Simulation summary

Formula & Symmetry & Theory & Volume [Å^3/atom] & experiment \\
\hline
monoclinic potassium chlorate(V) & P2₁/m & RPBE & 21 & volume = 17.05 Å³/atom (diffraction) \\